We ran r2SCAN+U on Ba4Cu2Sc2O9 (space group Fmmm, no. 69) and found that its atomic volume is 16 Å3/atom.
We ran r2SCAN on Fe3Sn (space group Pm-3m, no. 221) and found that its atomic volume is 14 Å3/atom. In the lab, Fe3Sn (P63/mmc) shows a volume of 13.98 Å³/atom (diffraction).
When NiCo(PO4)2 (space group P21/m, no. 11) is calculated with r2SCAN+U, the atomic volume is 11 Å3/atom.
We ran r2SCAN on LaAg2Al10 (space group Fmmm) and found that its atomic volume is 18 Å3/atom.
When Cs2ReI2Br4 (space group I4/mmm, no. 139) is calculated with r2SCAN+rVV10, the atomic volume is 36 Å3/atom.
When Rb3ErNb2O8 (space group P-3m1) is calculated with r2SCAN, the atomic volume is 19 Å3/atom.
We ran r2SCAN+rVV10 on C11H12Cl2N6O (space group P-1, no. 2) and found that its atomic volume is 10 Å3/atom.
When Y8AsTe3S3 (space group R-3m, no. 166) is calculated with r2SCAN+rVV10, the atomic volume is 26 Å3/atom.
We ran r2SCAN on SrThNb2O8 (space group I-4, no. 82) and found that its atomic volume is 14 Å3/atom.
We ran r2SCAN on ScTaRu2 (space group Pmma, no. 51) and found that its atomic volume is 16 Å3/atom.
We ran r2SCAN on LaFe4Al8 (space group I4/mmm, no. 139) and found that its atomic volume is 15 Å3/atom.
We ran r2SCAN+rVV10 on Tl2GeO3 (space group Cmc21) and found that its atomic volume is 18 Å3/atom.
We ran r2SCAN+rVV10 on Sr3Ga2P4 (space group Pnnm, no. 58) and found that its atomic volume is 25 Å3/atom.
When Ca6PuO8 (space group Fm-3m, no. 225) is calculated with r2SCAN+U, the atomic volume is 15 Å3/atom.
When Cs4Ce3YSe8 (space group R-3m, no. 166) is calculated with r2SCAN+rVV10, the atomic volume is 34 Å3/atom.
We ran r2SCAN on Ti2Ni-type Hf2Pt and found that its atomic volume is 20 Å3/atom.